In the lab, HgIn2Te4 (I-4) shows a band gap of 0.86 eV. Within evGW0 from r2SCAN, defect chalcopyrite HgIn$_2$Te$_4$ (space group I$\bar{4}$) is found to have a least direct gap by evGW0 of 1.52 eV.

PbTi2O5 (space group Pbam) (temperature: 300) was studied in HSE06, where its lattice thermal conductivity in its best direction at 300 K by the Boltzmann equation in HSE06 equals 2.70 W/(m K), its mean lattice thermal conductivity with one isotope of each element at 300 K by the Boltzmann equation in HSE06 equals 2.16 W/(m K), its share of the heat-carrying phonons' scattering that is by four-phonon collisions at 300 K by the Boltzmann equation in HSE06 equals 15.4 %, its free path beyond which half of the heat is carried at 300 K by the Boltzmann equation in HSE06 equals 3.1 nm, its lattice thermal conductivity along a at 300 K by the Boltzmann equation in HSE06 equals 1.76 W/(m K) and its lattice thermal conductivity along b at 300 K by the Boltzmann equation in HSE06 equals 2.70 W/(m K).

Within HSE06, clinopyroxene ZnSiO$_3$ (space group C2/c) is found to have a computed least direct gap of 5.70 eV.

Within r2SCAN+U, FeTiTaO6 (space group P42nm) is found to have a magnetic moment of 0.0 μB per atom.

Na3PtIn (space group P-6m2) was studied in r²SCAN, where its mean ε2 of the transitions between bands from 800 to 2500 nm equals 17.1, its mean absorption of a small sphere in water from 700 to 1350 nm equals 7.4 μm² per μm³ and its mean absorption of a small sphere in water from 400 to 700 nm equals 44.2 μm² per μm³.

Within r2SCAN+rVV10, KSnSb (space group R$\bar{3}$m) is found to have a density of 4.30 g/cm³, an energy above competing phases of -37 meV/atom and a cohesive energy of 2.82 eV/atom.

Experimentally, AgSbS2 (miargyrite, C2/c) has a size of the birefringence of 0.45 (at 589 nm). AgSbS$_2$ (space group Cm) was studied in HSE06, of the electrons alone, at long wavelengths, where its birefringence equals 0.468 and its refractive index equals 3.046.

Experiment gives CuAlO2 (R-3m) a thermal conductivity of 3.5 W/(m K) (delafossite, 298 K). 3R-CuAlO$_2$ (temperature: 300) was studied in r²SCAN, where its lattice thermal conductivity in its best direction at 300 K by the Boltzmann equation in r2SCAN equals 72.13 W/(m K), its mean lattice thermal conductivity with one isotope of each element at 300 K by the Boltzmann equation in r2SCAN equals 62.22 W/(m K), its share of the heat-carrying phonons' scattering that is by four-phonon collisions at 300 K by the Boltzmann equation in r2SCAN equals 10.2 %, its free path beyond which half of the heat is carried at 300 K by the Boltzmann equation in r2SCAN equals 81.0 nm and its lattice thermal conductivity along c at 300 K by the Boltzmann equation in r2SCAN equals 72.13 W/(m K).

Within r²SCAN, Li$_5$Al$_{10}$Nb$_3$V$_2$N$_{20}$(102) surface (space group P2$_1$) (remark: may be polar) is found to have a surface energy of 1.9 J/m².

MgAlSiBAs4 (space group I-4) was studied in HSE06, where its computed band gap equals 1.4 eV.

Within r2SCAN+rVV10, AlZrTe (space group P4/nmm) is found to have a volume of 22 Å³ per atom.

The (010) surface of NdMgSb2 (space group Pbcm) was studied in r2SCAN+rVV10, where its work function equals 4.1 eV.

Within r²SCAN, Ti$_3$Ni$_{20}$P$_6$ (space group R3m) is found to have a density of 7.72 g/cm³, an energy above competing phases of 120 meV/atom, a cohesive energy of 4.82 eV/atom and a states at Fermi level of 0.66 per eV per atom.

Within isotropic Eliashberg theory in r2SCAN, Ti$_2$MoC$_2$ (space group C2/m) is found to have a superconducting temperature by isotropic Eliashberg theory of 2.1 K.

Experimentally, Gd2WO6 (C2/c) has a formation enthalpy of -2824 kJ/mol, or -3.252 eV/atom. Gd$_2$WO$_6$ (space group P2$_1$2$_1$2$_1$) was studied in r²SCAN, where its formation energy equals -3.2 eV per atom.

Mg4Ta2WO12 (space group R-3) was studied in r²SCAN, where its static dielectric constant equals 28.

The (10-1) surface of Sc6O5 (space group C2/m) was studied in r²SCAN, where its surface energy equals 1.1 J/m².

Within r²SCAN, HfTi$_3$N$_5$ (space group C2/m) is found to have a computed band gap of 0.0 eV.

FeGa$_3$ (space group P4$_2$/mnm) was studied in r²SCAN, where its shear modulus equals 75 GPa and its Young's modulus equals 186 GPa.

Within an independent-particle absorption spectrum (r2SCAN, shifted to HSE06's gap), LaTcO$_5$ (space group Cmcm) is found to have a computed height of the onset of absorption above the band gap of 0.19 eV, a birefringence at 589 nm of 0.209 and a refractive index at 589 nm of 2.26.

MgGaAlO4 (space group P4122) was studied in r²SCAN, where its lattice thermal conductivity in its best direction at 300 K by the Boltzmann equation in r2SCAN equals 22.18 W/(m K).

Cs3SnPTe2 (space group P21/c) was studied in r2SCAN+rVV10, where its shear modulus equals 7 GPa and its Young's modulus equals 17 GPa.

InZrSe$_3$ (space group P$\bar{3}$m1) was studied in r2SCAN+rVV10, where its volume equals 27 Å³ per atom.

LiPo4Te3 (space group P3121) (wavelength: 633, thickness: 10) was studied in r²SCAN, where its contrast of the reflectance between polarisations at 633 nm equals 0 points.